Simulation summary

Formula  Space group  System  experiment  Method  Remark  Result
V2Pd2C  #166  -  -  rMS-RPBEl  -  formation energy -0.41 eV atom⁻¹
Zr2AlC  #12  -  -  PET-OMAD-S (machine-learned potential)  -  highest Gamma-point phonon wavenumber of the calculated cell 596.7 cm⁻¹
K3BO3  #176  -  -  DFT-PBEsol  -  formation energy -1.96 eV atom⁻¹
IrF3 (iridium trifluoride)  #167  -  volume = 12.13 Å³/atom (diffraction)  PET-OMAD-S (machine-learned potential)  -  cell volume per atom 12.1 Å^3/atom
IrCuAl4  #97  -  -  DFT-PBEsol  without LO-TO splitting  highest-frequency Γ mode without LO–TO splitting 347 cm⁻¹
BaSe2S  #113  -  -  DFT (r2SCAN)  -  calculated electronic band gap 1.30 eV
BaMgB2O5  #5  (100) plane strained biaxially by -0.5%  -  SevenNet-0+D3(BJ) (machine-learned potential)  -  cell volume per atom 13.1 Å^3/atom
ZrZn5  #65  -  -  PET-MAD-S 1.6 (machine-learned potential)  -  frequency of the lowest Γ-point optical mode (negative values denote imaginary frequencies) 81.85 cm⁻¹
Ba4Cu2AsP  P2/m  -  -  DFT (r2SCAN)  doubtful  me* 0.35 m0
Mg2NiAu3  R-3m  -  -  DFT (r2SCAN)  without LO-TO splitting  highest-frequency Γ mode without LO–TO splitting 279 cm⁻¹
Nb3Rh  #223  (001) plane strained biaxially by +1.5%  -  DFT (r2SCAN)  -  mean density of states in a window of roughly ±0.2 eV centred on EF 0.662 states/eV per atom; strain energy per atom 10.23 meV per atom; average in-plane normal stress (+ tensile, − compressive) 6.272 GPa
La2AsS  #123  -  -  DFT-PBEsol  -  formation energy -1.91 eV atom⁻¹
VMoSi3Ge  #8  -  -  DFT (r2SCAN)  -  mean density of states in a window of roughly ±0.4 eV centred on EF 0.325 states/eV per atom; highest Gamma-point phonon wavenumber of the calculated cell 404.2 cm⁻¹; ΔH_mix relative to VMoSi4 (C2/m) and VMoGe4 (C2/m) 20.14 meV per atom
SrAgSi3  I4mm  -  -  DFT-PBEsol  -  cell volume per atom 19.2 Å^3/atom
MoSiC2  #160  -  -  DFT (r2SCAN)  -  cell parameter a 3.105 Å; unit-cell edge length c 16.68 Å; density 5.296 g/cm^3; mean nearest-neighbour distance 1.929 Å
MnNiCu2  #119  -  -  DFT-PBEsol  -  mean density of states in a window of roughly ±0.2 eV centred on EF 0.431 states/eV per atom; Fermi-surface average of vF 5.054 10⁵ m/s; spin polarization near the Fermi level -3.42 %; Hill shear modulus 77.00 GPa; Hill-averaged Young's modulus 201.0 GPa; C11 226.4 GPa
Zr3Al  P63/mmc  -  Zr3Al (Pm-3m): density = 5.971 g/cm³ (X-ray density)  DFT (r2SCAN)  -  density 5.921 g/cm^3; mean nearest-neighbour distance 3.015 Å; cell parameter a 6.203 Å; unit-cell edge length c 5.062 Å; average nearest-neighbor distance at the 12-coordinate Al site 3.084 Å
Ca2Rh3As  #166  (0001) plane strained biaxially by +0.5%  -  DFT (r2SCAN)  -  strain along the (0001) plane normal -0.387 %
Ti2Ru2NiCuAl2  #115  -  -  DFT (r2SCAN)  -  formation energy -0.63 eV atom⁻¹
MnCd3Se4  P-42m  -  -  DFT (r2SCAN)  -  density 5.269 g/cm^3; mean nearest-neighbour distance 2.586 Å; cell parameter a 6.066 Å; unit-cell edge length c 6.065 Å; average nearest-neighbor distance at the 4-coordinate Cd site 2.655 Å
Hf2ZrPtSe7Te  #6  -  -  HSE06+D3(BJ)  doubtful: it includes the strain energy of another functional's geometry  ΔH_mix relative to Hf2Zr2Se7Te (Pm) and Hf2Pt2Se7Te (Pm) 23.11 meV per atom
V2Cu3Pd3  C222  -  -  HSE03  not the ground state  mean density of states in a window of roughly ±0.4 eV centred on EF 0.346 states/eV per atom; spin polarization near the Fermi level 26.13 %; maximum spin magnetic moment on a single atom 2.420 μ_B
WNi3  #223  -  -  PET-OMat-S (machine-learned potential)  -  cell volume per atom 12.1 Å^3/atom
shcherbinaite (vanadium pentoxide)  -  (100) plane strained biaxially by +1.5%  unstrained V2O5 (layered V2O5 (PDF 41-1426), Pmmn): highest zone-centre phonon = 996 cm⁻¹ (powder, operando Raman spectroscopy)  DFT-PBEsol  without LO-TO splitting  highest-frequency Γ mode without LO–TO splitting 1035 cm⁻¹
In4AlSb4As  #44  -  -  DFT-PBEsol  -  Debye temperature derived from elastic moduli 213.2 K
PbSnO3 (lead metastannate)  #160  -  PbSnO3 (Fd-3m): volume = 15.39 Å³/atom (diffraction)  rMS-RPBEl  -  cell volume per atom 14.3 Å^3/atom
CaGeF6  Fm-3m  -  -  DFT (LDA)  doubtful: it includes the strain energy of another functional's geometry  formation energy -3.25 eV atom⁻¹
Ca4MgSe5  #166  -  -  mBEEF  -  direction-averaged hole mass mh (harmonic mean) 0.557 m0
Li2CuSb  #216  in the Li2PtSb lattice  -  DFT-PBEsol  -  calculated electronic band gap 0.46 eV
Mg3Zn3S2Te3Se  Cm  +2% uniaxial strain along [010]  -  DFT-PBEsol  -  cell volume per atom 26.1 Å^3/atom
In4SiGeS2Te4  #38  -  -  DFT (LDA)  -  mean density of states in a window of roughly ±0.4 eV centred on EF 0.397 states/eV per atom
KC2O2  #12  -  -  HLE16  -  calculated minimum vertical band gap 3.139 eV